Calculated properties

r2SCAN+U predicts that Cs3CoFeO5 [#63] has a mean atomic volume of 21 Å³ per atom. r²SCAN predicts that LuFeCo5P4 [#38] has a G-modulus of 114.4 GPa and a Young's modulus of elasticity of 291 GPa. r2SCAN+rVV10 predicts that CsCrSbAs [I4/mmm] (remark: the magnetic order is undecided) has a magnetic moment per atom of 0.9 μ_B/atom. r²SCAN gives KLuO2 [#166] a crystal density of 6.72 g/cm3 and a crystal binding energy relative to isolated atoms of 5.73 eV per atom. PBE gives CsCl-type LiTl a magnetic moment per atom of 0.0 μ_B/atom. r²SCAN predicts that MnGeIrO6 [P-421m] has a formation energy per atom of -1.6 eV per atom. r²SCAN predicts that AgInP2Se6 [#163] has a formation energy per atom of -0.3 eV per atom. r2SCAN+rVV10 predicts that Rb2Ba2O3 [#12] has a magnetic moment per atom of 0.0 μ_B/atom. PBE gives BaF2 [#157] a formation energy per atom of -3.8 eV per atom. In experiments on BaF2 (fluorite type, Fm-3m), the formation enthalpy is -287 kcal/mol, or -4.149 eV/atom (298 K). r²SCAN gives LiScGe [#186] a formation energy per atom of -0.7 eV per atom. r²SCAN predicts that CsAsTeO6 [#182] has a calculated electronic band gap of 3.7 eV. r²SCAN gives Cu3(OH)2F4 [P21/c] (remark: the magnetic order is undecided) a magnetic moment per atom of 0.1 μ_B/atom. rev-vdW-DF2 predicts that Cs2AgBiBr6 [#225] has a crystal density of 4.90 g/cm3 and an E_compound − E_competing phases of -2 meV per atom. r²SCAN gives Fe5RhSi2 [P-4m2] a max. atomic moment of 2.82 μ_B, a net magnetization of 1.48 T, an abs((N_↑ − N_↓)/(N_↑ + N_↓)) at E_F of 23 % and an energy by which FM order is favored over the best competing order of 88 meV per magnetic atom. r²SCAN predicts that Li2CuAuO4 [#67] has a crystal density of 6.57 g/cm3, an E_compound − E_competing phases of 68 meV per atom and a crystal binding energy relative to isolated atoms of 3.81 eV per atom. r2SCAN+D4 gives PBr4Cl3 [#11] a mean atomic volume of 32 Å³ per atom. r²SCAN predicts that Mg6CdPb3 [#164] has a magnetic moment per atom of 0.0 μ_B/atom. r2SCAN+U predicts that Ba2CoSbO6 [#186] has a formation energy per atom of -2.3 eV per atom. r²SCAN gives CsGaSe2 [#15] a calculated smallest direct band-gap energy E_g,dir of 3.08 eV. r²SCAN predicts that LuThPd2 [#38] has a magnetic moment per atom of 0.0 μ_B/atom. r²SCAN gives FePd3B [Pnma] a max. atomic moment of 3.44 μ_B, a net magnetization of 0.00 T, an abs((N_↑ − N_↓)/(N_↑ + N_↓)) at E_F of 0.0 % and an energy by which FM order is favored over the best competing order of -7 meV per magnetic atom. r²SCAN gives Mn2Cr2VSe6 [#148] a max. atomic moment of 4.29 μ_B, a net magnetization of 0.69 T and an energy by which FM order is favored over the best competing order of -59.6 meV per magnetic atom. r²SCAN gives NaVO3 [#8] (nonmagnetic calculation) a calculated electronic band gap of 3.1 eV. Measurements on NaVO3 (C2/c) find a band gap of 3.1 eV (powder, 295 K, diffuse reflectance). r²SCAN predicts that KInSe2 [I-42d] has a r2SCAN electronic dielectric constant of 4.77.